How well do first-principles methods describe C6H4N2O7 (P21)?

Volume. Calculations give 9.22 Å³/atom with r2SCAN+rVV10. Measurements give 9.60 Å³/atom (153 K, diffraction).